formula & space group & case & theory & remark & calculated band gap [eV] & experimental value \\
\hline
In8O8Te3S & P4/mmm & with the lattice vectors of Bi8O8Te3S & HSE06 & - & 0.0 & - \\
Fe3GaSn2 & P6/mmm & - & AM05+SOC & not the ground state & 0.0 & - \\
ZrNiPdSi2 & I-4m2 & - & LDA & - & 0.0 & - \\
Au6Si2O7 & C2/m & - & HSE06 & doubtful & 0.3 & - \\
NiPt3Te4 & Fmmm & +1% (001) biaxial strain & HSE06 & - & 0.0 & - \\
VOF2 & Imm2 & spins up-down-up-down & B3LYP & - & 3.7 & - \\
Ba2ZrPdO6 & Fm-3m & - & CAM-B3LYP & - & 6.0 & - \\
CuGaTi2S6 & R3 & - & HSE06 & - & 0.9 & - \\
TaS2 & R-3m & - & HSE03 & - & 0.0 & - \\
SrCoZnGa2 & P4/mmm & - & r2SCAN & - & 0.0 & - \\
Pd6Te & R-3m & - & PBEsol & - & 0.0 & - \\
ordered Mg0.5Cd0.5Se & Amm2 & -0.5% (100) biaxial strain & DD-r2SCANH & - & 2.9 & - \\
ordered Rb2Zn0.5Cd0.5Ge0.5Sn0.5 & Cm & Cm-type order, 100% pairs of dissimilar atoms & HSE06 & - & 0.8 & - \\
Cd3Mg2STe4 & Cm & - & r2SCAN+rVV10 & - & 1.6 & - \\
ordered OsSbTe0.5S0.5 & P-1 & uniaxial strain ε = -3.6% along [010] & HSEsol & - & 1.2 & - \\
Rb2ReCl6 & Fm-3m & - & evGW@r2SCAN & - & 4.7 & - \\
Cd3Hg2ZnTe6 & Cm & +3% (001) biaxial strain & HSE06 & - & 0.7 & - \\
Pb4GeSe3Te2 & R-3m & - & HSE06 & - & 0.7 & - \\
C10H15N3O8 & P1 & - & rVV10 & - & 4.1 & - \\
ZrMnZn3Hg & R3m & +2.4% uniaxial strain along [0001] & HSE12s & - & 0.0 & - \\
PtTe2 & Pa-3 & - & r2SCAN+D3(BJ) & - & 0.0 & PtTe2 (1T monolayer, P-3m1): band gap = 0.51 eV (monolayer, film, scanning tunneling spectroscopy) \\
TiPd2 & I4/mmm & +3% uniaxial strain along [100], other dimensions held & HSE06 & - & 0.0 & - \\
Mg6Te5Se & C2/m & - & WC & - & 0.5 & - \\
LiAg3Cd2Ge2S4Se4 & C2 & - & r2SCAN & - & 0.7 & - \\